crystal  space group  system  method  remark  result  observed
hawleyite (cadmium sulfide)  -  at 2 GPa  Stillinger-Weber (force field)  -  volume per atom 24 A^3/atom  CdS (F-43m) at ambient pressure: volume 24.81 Å³/atom (diffraction)
AlInO3  R3c, rhombohedral  +2% biaxial strain in the (0001) plane  GGA-PBE  -  out-of-plane strain normal to (0001) -1.300 %  -
Cs2SrV4O12  P4/mmm  at 3 GPa  GGA-PBE  -  volume per atom 18 A^3/atom  Cs2SrV4O12 (P4/mmm) at ambient pressure: volume 18.41 Å³/atom (diffraction)
HfN2W  P-6m2, hexagonal  -  GGA-PBEsol  -  mass density 15.25 g/cm3; mean nearest-neighbour distance 2.173 angstrom; lattice parameter a 2.941 angstrom; c 5.676 angstrom; average W-site bond length (6 nearest neighbors) 2.132 angstrom  -
BaSc2TiO6  Imm2  -  GGA-PBE  doubtful: it includes the strain energy of another functional's geometry  ΔH_f -3.1 eV/atom  -
P3Sb  Pm  -  PET-OMAD-S (machine-learned potential)  -  volume per atom 20 A^3/atom  -
F8GeSn  C2/m, monoclinic  +1% uniaxial strain along [010]  PBE+D3(BJ)  -  lattice parameter a 9.233 angstrom; unit cell dimension b 4.048 angstrom; c 7.941 angstrom; mass density 4.242 g/cm3; mean nearest-neighbour distance 1.861 angstrom; min. Sn–1NN distance 1.892 angstrom  -
Co7Mo3Ti3  R3m, rhombohedral  -1.5% biaxial strain in the (11-20) plane  PET-OMAD-S (machine-learned potential)  -  strain energy 7.267 meV atom⁻¹; mean in-plane normal stress in the tension-positive convention -6.469 GPa  -
WP (tungsten phosphide)  P6_3mc, hexagonal  -  r2SCAN meta-GGA  -  volume per atom 16 A^3/atom  WP (Pnma): volume 14.39 Å³/atom (diffraction)
BGaNP  R3m, rhombohedral  on the lattice of AlBNP  PBE+D3(BJ)  without LO-TO splitting  highest phonon wavenumber at q = 0 (without LO–TO splitting) 930 cm^-1  -
24R-silicon carbide  -  +1.5% uniaxial strain along [11-20], other dimensions held  GFN1-xTB (tight binding)  -  calculated direct band gap 2.817 eV  unstrained SiC (cubic, F-43m): smallest direct gap 6.0 eV (300 K)
H4MgSr  Cmc2_1, orthorhombic  -  GGA-PBEsol  -  calculated energy band gap 2.5 eV  -
CoNi3Ge2Si2  Pm  -  PET-OMat-S (machine-learned potential)  without LO-TO splitting  highest phonon wavenumber at q = 0 (without LO–TO splitting) 378 cm^-1  -
AlAsInP  Pmm2, orthorhombic  -3% biaxial strain in the (001) plane  GGA-PBE  -  volume per atom 24 A^3/atom  -
wurtzite aluminum antimonide  -  -  HSE06@PBE  -  calculated direct band gap 1.597 eV  AlSb (zincblende, F-43m): smallest direct gap 2.22 eV (298 K, electroreflectance)
Ti6NbN7  R-3m  -0.75% uniaxial strain along [0001]  PET-MAD-S 1.6 (machine-learned potential)  -  volume per atom 10 A^3/atom  -
Ni2Ru  Amm2, orthorhombic  -  MS2  -  volume per atom 11 A^3/atom  -
InSbSe2Te  R3m, rhombohedral  +1% biaxial strain in the (0001) plane  LDA (VWN)  doubtful: the gap is so narrow that the bands may be crossed or inverted  calculated direct band gap 0.293 eV  -
Na5NiO2S  P4/mmm, tetragonal  -  GGA-PBEsol  -  lattice parameter a 4.555 angstrom; c 7.993 angstrom; mass density 2.380 g/cm3; mean nearest-neighbour distance 2.187 angstrom  a = 4.582, c = 8.141 Å (diffraction)
As2LiO7Sc  C2, monoclinic  +2.4% uniaxial strain along [100]  GGA-PBEsol  -  volume per atom 13 A^3/atom  -
Ti2CN  R-3m  at 5 GPa  r2SCAN+rVV10  -  volume per atom 10 A^3/atom  -
lonsdaleite (C)  P63/mmc  at 8 GPa  PBEsol+D3  -  directionally averaged hole effective mass (harmonic mean) 0.452 m_e  C (diamond, Fd-3m): hole mass 1.1 m_e (single crystal, effective mass from Hall data, natural p-type, Hall measurements)
As4Ga5P  R3m, rhombohedral  -  r2SCAN meta-GGA  -  ΔH_f -0.5 eV/atom  -
CuInSe2  P-4m2  +2% uniaxial strain along [001]  PET-OMat-S (machine-learned potential)  without LO-TO splitting  highest phonon wavenumber at q = 0 (without LO–TO splitting) 198 cm^-1  unstrained CuInSe2 (I-42d): highest zone-centre phonon 212 cm⁻¹ (unpolarised far-infrared reflectivity)